DFT results

[DFT-PBEsol] ScAl3C3 [P63/mmc], uniaxial strain ε = +1% along [0001] (remark: without LO-TO splitting): top zone-centre optical mode = 792 1/cm
[rev-vdW-DF2] H [Cmmm], under +2.25% shear between [010] and [100]: ΔE vs. the undeformed cell = 0.043 meV/atom, σ_shear = 0.033 GPa
[PBEsol0] Cd4S3Te [P3m1], -3.6% (0001) biaxial strain, out-of-plane dimension fixed: computed E_gap = 0.99 eV
[DFT-PBEsol] CoNiSi4 [P4/mmm], biaxially strained by -3% in the (001) plane: lattice parameter a = 3.662 Å, unit cell dimension c = 5.532 Å, mass per unit volume = 5.147 g cm⁻³, average nearest-neighbor distance ⟨dNN⟩ = 2.284 Å, smallest first-neighbour distance of nickel = 2.311 Å, maximum first-shell bond length around nickel = 2.311 Å
[PBE+D3(BJ)] Hf3ZrS7Se [Cm], uniaxially strained by +2.4% along [010], zero transverse strain: electron band mass = 0.54 m_e
[DFT (LDA)] YB6 [Pm-3m]: DOS near EF (about ±0.2 eV) = 0.120 states/eV per atom
[DFT-PBEsol] HfTlAlBi2 [P-4m2], -0.8% biaxial strain in the (100) plane: unit cell dimension c = 8.894 Å, mass per unit volume = 8.993 g cm⁻³, average nearest-neighbor distance ⟨dNN⟩ = 2.976 Å, smallest first-neighbour distance of bismuth = 2.937 Å, maximum first-shell bond length around bismuth = 3.144 Å, strain along the (100) plane normal = 0.641 %
[MACE-MPA-0 (machine-learned potential)] Li2TaNbO6 [R3], -0.75% biaxial strain in the (0001) plane: volume per atom = 10.9 Å3/atom
[DFT-PBE] D022-TiGa3, biaxially strained by +0.8% in the (100) plane: volume per atom = 16.2 Å3/atom; vs experiment: unstrained TiGa3 (I4/mmm): volume 15.75 Å³/atom (diffraction)
[HSEsol] ScCl3 [R-3], on the lattice of FeCl3: computed E_gap = 4.71 eV
[DFT-PBEsol] Pt4GeSi3 [Pm]: volume per atom = 15.2 Å3/atom
[DFT (LDA)] Nb2Mo2Se5Te3 [Pm], uniaxially strained by +1.6% along [001], zero transverse strain: DOS near EF (about ±0.4 eV) = 0.448 states/eV per atom
[DFT-PBE] MgNiO2 [R-3m]: lattice parameter a = 3.014 Å, unit cell dimension c = 14.43 Å, mass per unit volume = 5.046 g cm⁻³, average nearest-neighbor distance ⟨dNN⟩ = 2.112 Å
[DFT-PBEsol] FeMnNi2 [F-43m] (remark: not the ground state): formation enthalpy = 0.10 eV/atom
[DFT-PBE] NiAl [P-6m2], at the lattice parameters of NiPt: net magnetic moment μ = 0.00 Bohr magnetons per atom
[PBE+rVV10L] Ta2WN3 [P-62m] (remark: doubtful: it includes the strain energy of another functional's geometry): formation enthalpy = -0.94 eV/atom
[PET-OMat-S (machine-learned potential)] Fe3Co2 [Fmmm], +1.5% biaxial strain in the (001) plane: volume per atom = 11.6 Å3/atom
[DFT-r2SCAN] alpha-quartz SiO2 [P3221]: shear modulus (VRH average) = 43.79 GPa, aggregate Young's modulus Y (VRH) = 94.91 GPa, C11 = 85.78 GPa, C12 = 8.85 GPa, C13 = 12.11 GPa; vs experiment: shear modulus 45 GPa (quartz), Young's modulus 76 GPa (quartz, single crystal, whisker, tensile along whisker axis), C11 86.74 GPa (quartz, single crystal, 298 K), C12 6.99 GPa (α-quartz, single crystal, 298 K), C13 11.9 GPa (quartz, single crystal, 293 K)
[DFT-PBE] W6Co4Ni2C [Fd-3m]: lattice parameter a = 10.89 Å
[DFT-PBE] Nb2CoInS2 [Pm], biaxially strained by +3% in the (001) plane: volume per atom = 17.0 Å3/atom
[SevenNet-l3i5 (machine-learned potential)] LaAlO3 [P3m1]: volume per atom = 13.8 Å3/atom; vs experiment: LaAlO3 (Pm-3m): volume 11.11 Å³/atom (diffraction)
[mBJ] delafossite AgTaN2 [R-3m], -1% biaxial strain in the (0001) plane: computed lowest direct bandgap = 1.692 eV
[DFT (LDA)] N2PCl [P3m1]: formation enthalpy = 0.34 eV/atom
[DFT-PBE] In4AlP4Bi [Cm]: Bi-site bond length averaged over the 4 nearest neighbours = 2.840 Å
[PET-OMAD-S (machine-learned potential)] WMo2N3 [P-3m1], biaxially strained by +2% in the (0001) plane: ΔE vs. the undeformed cell = 14.20 meV/atom, mean biaxial stress (tension positive) = 11.29 GPa
[PBE+D3(BJ)] TaPtTe4 [P2/m]: volume per atom = 26.0 Å3/atom
[DFT-PBE] YInGeSiO7 [P1], biaxially strained by +1% in the (001) plane (remark: doubtful): hole effective mass mh* harmonically averaged over directions = 2.203 m_e
[PBE+D3(BJ)] VSnSe4 [P-3m1], +2% uniaxial strain along [11-20]: lattice parameter a = 3.647 Å, unit cell dimension c = 23.22 Å, mass per unit volume = 5.950 g cm⁻³, average nearest-neighbor distance ⟨dNN⟩ = 2.604 Å, smallest first-neighbour distance of vanadium = 2.528 Å, maximum first-shell bond length around vanadium = 2.560 Å
[DFT-PBEsol] GaAlB2N4 [Cm], -1.5% uniaxial strain along [001]: lowest zone-center optical phonon frequency (negative if imaginary) = 188.9 1/cm, average high-frequency dielectric constant = 5.127, direction-averaged n(0) = 2.264
[DFT-PBEsol] PtVGeSi [Pm]: volume per atom = 14.8 Å3/atom
[HSE06@PBE] Zn2SSe [P-4m2], biaxially strained by +0.5% in the (001) plane: computed E_gap = 2.50 eV
[DFT (LDA)] CaFCl [P4/nmm], biaxially strained by -1.5% in the (001) plane: volume per atom = 15.6 Å3/atom; vs experiment: unstrained CaFCl (P4/nmm): volume 17.23 Å³/atom (diffraction)